Relaxed structures from a DFT study of α-Ga2O3 (R-3c) with Mo on 1.56% of the Ga sites (6.5×10²⁰ cm⁻³); periodic array of neutral dopants, at the undoped r2SCAN lattice

They can include metastable forms, forms that only their symmetry keeps from distorting, and reference structures, such as a clean host or a free molecule. Many lattices were held, and may come from another functional.

A doped cell (63 Ga, 1 Mo and 96 O atoms, net moment 3 μB), relaxed in r2SCAN on the undoped crystal's lattice:
160
Lattice="9.971 5.7568 4.4812 -9.971 5.7568 4.4812 0 -11.5135 4.4812" pbc="T T T"
O 0.753 -1.569 1.121
O 0.979 1.439 1.121
Ga -0.002 0 1.945
Ga -0.001 -2.877 2.535
Ga -2.488 1.446 2.528
Ga 2.491 1.438 2.545
O -3.468 0.015 3.337
O -0.755 -7.33 3.361
O 1.728 -5.615 3.364
O -0.977 -4.32 3.359
O -3.246 -3.008 3.362
O 1.735 -3.004 3.362
O -0.756 -1.308 3.36
O 4.229 -1.308 3.362
O 1.511 -0.001 3.363
O -5.741 1.314 3.359
O -0.752 1.313 3.354
O 4.228 1.311 3.363
O -3.246 3.011 3.361
O 1.738 3.01 3.361
O 6.722 3.007 3.363
O -5.972 4.304 3.364
O 4.006 4.318 3.363
Ga 0 -5.761 4.187
Ga -2.493 -1.423 4.175
Ga 2.494 -1.439 4.186
Ga -4.982 2.881 4.187
Ga 0.001 2.879 4.182
Ga 4.986 2.878 4.192
Ga 0 -8.635 4.774
Ga -2.466 -4.322 4.761
Ga 2.49 -4.312 4.779
Ga -4.995 0.025 4.761
Ga 0.01 0.003 4.775
Ga 4.985 -0.001 4.778
Ga -7.481 4.312 4.779
Ga -2.493 4.318 4.774
Ga 2.492 4.318 4.778
Ga 7.479 4.318 4.778
O -1.734 -8.766 5.598
O 3.245 -8.768 5.612
O 0.762 -7.069 5.6
O -1.498 -5.764 5.599
O 3.471 -5.745 5.615
O -4.185 -4.544 5.56
O 0.757 -4.446 5.603
O 5.742 -4.446 5.602
O -1.734 -2.748 5.606
O 3.25 -2.746 5.603
O -3.943 -1.352 5.56
O 0.985 -1.441 5.601
O 5.964 -1.443 5.594
O -6.725 -0.127 5.606
O -1.709 -0.11 5.607
O 3.248 -0.127 5.602
O -9.215 1.573 5.601
O -4.23 1.585 5.599
O 0.759 1.572 5.592
O 5.738 1.569 5.602
O -6.499 2.879 5.603
O -1.512 2.881 5.598
O 3.476 2.882 5.602
O 8.457 2.876 5.602
O -4.23 4.195 5.6
O 0.754 4.192 5.594
O 5.743 4.184 5.602
O -6.731 5.878 5.615
O -1.736 5.885 5.602
O 3.251 5.886 5.602
O 8.239 5.886 5.594
O -4 7.195 5.612
O 0.982 7.194 5.603
Ga -2.486 -7.197 6.423
Ga 2.493 -7.192 6.43
Ga 0.005 -2.88 6.427
Ga 4.986 -2.877 6.426
Ga -7.479 1.444 6.427
Ga -2.495 1.445 6.423
Ga 2.491 1.445 6.422
Ga 7.474 1.435 6.422
Ga -4.99 5.755 6.43
Ga 0.001 5.756 6.426
Ga 4.991 5.755 6.422
Mo -4.986 -2.878 6.481
Ga -4.979 -5.801 7.01
Ga 0.004 -5.758 7.017
Ga 4.986 -5.754 7.026
Ga -7.52 -1.423 7.01
Ga -2.458 -1.412 7.01
Ga 2.494 -1.439 7.016
Ga 7.482 -1.447 7.009
Ga -4.986 2.882 7.017
Ga -0.008 2.879 7.009
Ga 4.986 2.878 7.027
Ga -2.491 7.195 7.026
Ga 2.492 7.195 7.016
O -0.979 -7.196 7.839
O -3.244 -5.884 7.843
O 1.738 -5.887 7.843
O 6.723 -5.888 7.842
O -0.746 -4.19 7.846
O 4.229 -4.187 7.844
O -8.459 -2.884 7.843
O 1.517 -2.879 7.843
O 6.499 -2.883 7.835
O -0.741 -1.567 7.845
O 4.23 -1.57 7.842
O -3.253 0.133 7.843
O 1.733 0.128 7.841
O 6.733 0.117 7.818
O -5.969 1.449 7.846
O -0.985 1.44 7.842
O 4.003 1.437 7.843
O 1.721 2.746 7.818
O -3.25 2.75 7.839
O -0.761 4.449 7.835
O 4.228 4.45 7.843
O -3.475 5.757 7.842
O 1.511 5.756 7.842
O -0.755 7.066 7.844
O 1.734 8.761 7.843
O -0.982 10.073 7.843
O -5.747 -4.251 7.894
O -3.416 -2.852 7.894
O -5.793 -1.532 7.894
Ga -7.496 -4.33 8.682
Ga -2.473 -4.326 8.682
Ga 2.492 -4.318 8.668
Ga 7.479 -4.319 8.663
Ga -4.988 0.021 8.682
Ga -0.004 0.002 8.669
Ga 5 -0.008 8.656
Ga -2.494 4.318 8.663
Ga 2.479 4.309 8.656
Ga -0.001 8.636 8.668
Ga 2.475 1.419 9.242
Ga -4.986 -2.878 9.318
Ga 0.006 -2.879 9.261
Ga 4.983 -2.889 9.256
Ga -2.493 1.439 9.255
Ga -0.008 5.764 9.256
O 3.143 3.018 10.041
O 5.968 -4.322 10.073
O -1.725 -3.012 10.096
O 3.245 -3.011 10.082
O -4.231 -1.305 10.094
O 0.756 -1.311 10.084
O 5.744 -1.343 10.088
O -1.518 -0.004 10.081
O 3.473 -0.003 10.087
O 0.742 1.301 10.08
O -1.739 3.007 10.079
O 0.95 4.332 10.088
O -1.741 5.628 10.073
Ga -2.489 -1.442 10.911
Ga 2.489 -1.443 10.908
Ga -0.004 2.874 10.904
Ga -0.003 -0.003 11.498
O 1.73 -0.137 12.327
O -0.757 1.567 12.32
